Simulation summary

compound; symmetry; system; method; remark; result; experimental value
CsB3C5; Amm2; neutral C-on-B antisite (next to 2 B and 1 C), 36-atom cell, from the pure elements; SevenNet-0 (machine-learned potential); doubtful: it relaxed to a cell whose proportions differ from the given one's by over 8%; formation energy -1.44 eV; -
In3GaScAlN6; Cm; -; PET-OMAD-S (machine-learned potential); -; volume 13.7 Å³/atom; -
Rh2O3(II)-type In2O3; -; -; DFT (PBEsol); -; "lattice constant a 7.957 Å; lattice constant b 5.509 Å; lattice constant c 5.596 Å; density 7.519 g/cm³; mean distance to the nearest neighbour 2.138 Å; shortest distance between two atoms 2.132 Å"; "a = 7.929, b = 5.482, c = 5.59 Å (powder, on the paper's own axes); In2O3 (bcc, Ia-3): density = 7.18 g/cm³"
SnSe2; Fd-3m; -; PET-MAD-S 1.6 (machine-learned potential); -; bulk modulus 39 GPa; -
monoclinic In4GaP4As(010) surface; Cm; 6.2 Å thin film; SCAN; -; electron affinity 4.63 eV; -
orthorhombic AuAl(001) surface; Pnma; 6.3 Å thin film; DFT (LDA); -; computed band gap 0.00 eV; bulk AuAl (phase not stated): band gap = 0 eV (metallic, no gap)
cubic InAl3As4; P-43m; Pb_{Al}, site fraction 1/12; DFT (PBE); -; "lattice constant a 5.895 Å; mean distance from the doped site to its 4 nearest neighbours 2.807 Å; change in volume per atom 2.863 %"; -
tetragonal CuSnO2(100) surface; P4/nmm; 5.7 Å thin film; DFT (PBEsol); -; work function 4.79 eV; -
monoclinic Sn4Se5S3; Cm; freestanding sheet, thickness 1 layer; PBE+D3; doubtful; electron affinity 5.35 eV; -
monoclinic SnGeSi18; Cm; -; DFT (r2SCAN); -; "hole mass (harmonic mean over directions) 0.237 m_e; energy of mixing from GeSi9 and SnSi9 in the Cm structure 0.586 meV/atom"; -
monoclinic GeSi2N4; Pm; Vac_{Ge}⁰ (site 1 of 2), 28-atom cell, chemical potentials of the pure elements; DFT (PBE); doubtful: it includes the strain energy of another functional's geometry; formation energy 8.32 eV; -
orthorhombic GaAlNP; Pmm2; Zn_{Ga}, site fraction 1/8; DFT (LDA); -; substitution energy 0.56 eV; -
3R-CuInO2(10-10) surface; -; 5.8 Å thin film; revPBE+D3(BJ); doubtful: it includes the strain energy of another functional's geometry; surface energy 1.53 J/m2; -
rutile VO2(001) surface; P42/mnm; 4.1 Å thin film; DFT (LDA); -; work function 4.87 eV; VO2 (P21/c): work function = 4.81 eV
orthorhombic HfTiSi4; F222; Nb_{Ti}, site fraction 1/6; PET-MAD-S 1.6 (machine-learned potential); -; substitution energy -0.20 eV; -
monoclinic ZnSnO3; C2/m; -; HSE06@PBE; -; computed smallest direct gap 2.636 eV; ZnSnO3 (R-3): optical gap = 3.7 eV (at an unstated temperature, by optical absorption)
trigonal HfZr2N3; P-3m1; -; PET-OMat-S (machine-learned potential); -; "elastic constant C44 161.9 GPa; Poisson's ratio (Hill average) 0.268; longitudinal speed of sound in a polycrystal 6.685 km/s; transverse speed of sound in a polycrystal 3.762 km/s; elastic Debye temperature 544.6 K"; -
trigonal InGaP2(11-20) surface; P3m1; 8.1 Å thin film; DFT (PBE); -; electron affinity 3.77 eV; -
monoclinic InGaAl2N4; Pm; C_{N} (next to 3 Al and 1 Ga), doped with 25% carbon; DFT (PBE); -; computed gap between filled and empty levels 0.000 eV; -
orthorhombic GaBO2S(010) surface; Ima2; 13.5 Å thin film; DFT (PBE); -; computed band gap 1.17 eV; -
trigonal Mg3P2(11-20) surface; P-3m1; 12.4 Å thin film; DFT (PBEsol); -; ionization potential 4.31 eV; -
Cs2BrI; P4/mmm; (110) surface, 6.2 Å film; HSE06@PBE; -; computed smallest direct gap 4.612 eV; -
trigonal Te2MoO9; P-3m1; -; DFT (PBEsol); -; electron effective mass 0.23 m_e; -
SiSSe; P3m1; sheet, 1 layer; hybrid DFT (HSE06); -; computed band gap 1.41 eV; -